Computed values

| Crystal | Space group | System | experiment | Functional | Remark | Result |
|---|---|---|---|---|---|---|
| InPd3 | Pm-3m | -0.8% uniaxial strain parallel to [110] | - | SevenNet-0 (machine-learned potential) | - | lowest zone-center optical phonon frequency (negative if imaginary) 102.5 cm^-1 |
| C2NbZr2 | C2/c | - | - | GGA-PBEsol | - | calculated E_gap 0.0 eV |
| SrZn2 | P4/nmm | using the SrAl2 cell parameters | - | r²SCAN | - | average DOS within approximately ±0.2 eV of the Fermi level 0.654 states/eV per atom; directionally averaged bare plasma frequency 4.618 eV; ab-plane unscreened plasma frequency 5.320 eV; ω_p ∥ c 2.715 eV; ⟨ρλ⟩ (orientational average) 14.05 10⁻¹⁶ Ω m²; resistivity–mean free path product in the basal plane 10.72 10⁻¹⁶ Ω m² |
| Cd2S3Zn | P63mc | - | - | HSE | - | formation energy from the elements -0.8 eV/atom |
| CaCd2GeSi | I4mm | - | - | HSE | - | average DOS within approximately ±0.2 eV of the Fermi level 0.329 states/eV per atom |
| WO2 | Fm-3m | - | - | GAM | without LO-TO splitting | highest-frequency Γ mode without LO–TO splitting 511 cm^-1 |
| BiCdInMg | Pmmm | -2.4% uniaxial strain parallel to [001] | - | r²SCAN | - | calculated E_gap 0.0 eV |
| La2O6PdZn | R-3 | - | - | GGA-PBEsol | - | lowest zone-center optical phonon frequency (negative if imaginary) 38.49 cm^-1 |
| HgMg3Se4 | P-43m | - | - | r2SCAN-L | - | hole effective mass m_h* harmonically averaged over directions 0.437 m₀ |
| GeSe | P3m1 | - | GeSe (Pnma): band gap = 1.2 eV (optical) | HSE | - | calculated E_gap 0.5 eV |
| Cl6GeK2Zn | R3 | ε_biax = -1.5% in the (10-10) plane | - | B3LYP | without LO-TO splitting | highest-frequency Γ mode without LO–TO splitting 334 cm^-1 |
| Mo7Ta2W3 | Immm | - | - | GGA-PBEsol | - | average DOS within approximately ±0.4 eV of the Fermi level 0.494 states/eV per atom; arithmetic mean of the Voigt and Reuss shear moduli 132.5 GPa; VRH-averaged elastic modulus E 343.5 GPa; highest Γ-point phonon frequency of the simulation cell 261.5 cm^-1; mixing enthalpy with respect to Fm-3m WMo3 and Fm-3m WTa3 -85.52 meV per atom; Poisson's ratio (Hill) 0.296 |